Crystal  Case  Theory  Remark  Highest zone-center phonon [cm⁻¹]  experimental value
t-ZrO2  +2.4% strain applied along the [001] axis  PBEsol  without LO-TO splitting  640  unstrained ZrO2 (tetragonal, P42/nmc): highest zone-centre phonon = 648 cm⁻¹ (powder, Raman spectroscopy)